Simulation summary

crystal  space group  system  functional  remark  result  measured
Hg3Zn2SeTe4  Cm  -  PET-OMat-S+D3(BJ) (machine-learned potential)  without LO-TO splitting  highest Γ-point phonon frequency 186 1/cm  -
α-WSi2  -  gallium incorporated on the silicon sublattice, site fraction 1/18  PET-OMat-S (machine-learned potential)  -  substitutional energy 0.66 eV  -
Ni5Au7AgIn3  Amm2  As substituting for In (next to 10 Au and 2 Ni), 1 in 6  r2SCAN meta-GGA  -  near-Fermi-level density of states (DOS, window half-width ≈ 0.4 eV) 0.595 states/eV per atom  -
(100) ScAlN2 surface  C2/m  slab thickness = 6.6 Å  DFT (PBE)  -  specific surface energy 1.03 J/m²  -
YTaC2  R-3m  -  PET-OMAD-S (machine-learned potential)  -  bulk modulus 220 GPa  -
NbSiC2  Pm  tantalum incorporated on the niobium sublattice (site 1 of 5), 20% Ta doping  r2SCAN meta-GGA  -  unit cell dimension a 5.936 Å; cell length b 3.207 Å; cell length c 12.61 Å; avg. dopant–NN distance (5 neighbors) 2.151 Å; relative change in mean atomic volume -0.117 %  -
(100) T′-La2CuO4 surface  I4/mmm  slab thickness = 10.0 Å  DFT (PBEsol)  -  near-Fermi-level density of states (DOS, window half-width ≈ 0.2 eV) 0.256 states/eV per atom  -
SiC  C2  neutral silicon antisite on the carbon site (site 3 of 3), C-rich case, periodic cell with 30 atoms  DFT-LDA  doubtful: it includes the strain energy of another functional's geometry  energy of formation -1.42 eV  -
Sr4Al3InSn4  P3m1  -  PET-MAD-S 1.6 (machine-learned potential)  -  atomic volume 29.6 Å³/atom  -
Nb2RuWO8  P-1  -  DFT (PBE)  doubtful: the cell and its end members may not have kept one structure  mixing energy relative to NbWO4 and NbRuO4 in the P21/c structure -57.86 meV/atom  -
TiSSe  P3m1  bismuth incorporated on the selenium sublattice (site 3 of 3), site fraction 1/12  PET-OMat-S (machine-learned potential)  doubtful: it includes the strain energy of another functional's geometry  substitutional energy 1.40 eV  -
(010) Mo3WSi8 surface  Immm  slab thickness = 7.9 Å  rSCAN  -  WF 4.61 eV  -
NiAs-type VP  P63/mmc  -  DFT (PBE)  -  unit cell dimension a 3.138 Å; cell length c 6.264 Å; mass density 5.092 g/cm3; average nearest-neighbor distance ⟨d_NN⟩ 2.395 Å; shortest interatomic distance d_min 2.395 Å  a = 3.18 Å (NiAs type), density 4.7 g/cm³ (NiAs type, 298 K)
β-Li3PO4  Pmn21  -  DFT (PBEsol)  -  electron effective mass m* 0.61 m_0  -
Sb2S3  R-3m  free-standing 2D crystal, N = 3 layers  HSE06 hybrid DFT  -  valence band maximum below the vacuum level 5.77 eV  -
(010) PdNiGe2 surface  P21/m  slab thickness = 5.3 Å  DFT (PBE)  -  WF 4.40 eV  -
Co5PdNi4  P3m1  -  SevenNet-l3i5 (machine-learned potential)  -  bulk modulus 200 GPa  -
AlBN2  R3m  (11-20) surface, 4.3 Å film  HSE06@PBE  -  valence band maximum below the vacuum level 5.74 eV  -
TiSiO4  P2/c  (001) surface, 4.5 Å film  DFT (PBEsol)  -  average nearest-neighbor distance ⟨d_NN⟩ 1.762 Å; film thickness (nucleus to nucleus) 3.187 Å; shortest interatomic distance d_min 1.657 Å  -
Al2PSb  R3m  (11-20) surface, 4.1 Å film  LAK  doubtful: it includes the strain energy of another functional's geometry  specific surface energy 0.54 J/m²  -
RuCoGeSi  P21  -  DFT (PBE)  doubtful: it includes the strain energy of another functional's geometry  E_form -0.37 eV atom⁻¹  -
Heusler TiCo2Sn  Fm-3m  (110) surface, 8.5 Å film  DFT-LDA  doubtful: it includes the strain energy of another functional's geometry  specific surface energy 1.84 J/m²  -
Na2AuSb  Cmcm  -  optB88-vdW  -  atomic volume 25.8 Å³/atom  volume 25.62 Å³/atom (diffraction)
(11-20) CaMgTe2 surface  P3m1  slab thickness = 7.1 Å  DFT (PBEsol)  -  conduction band minimum below the vacuum level 2.85 eV  -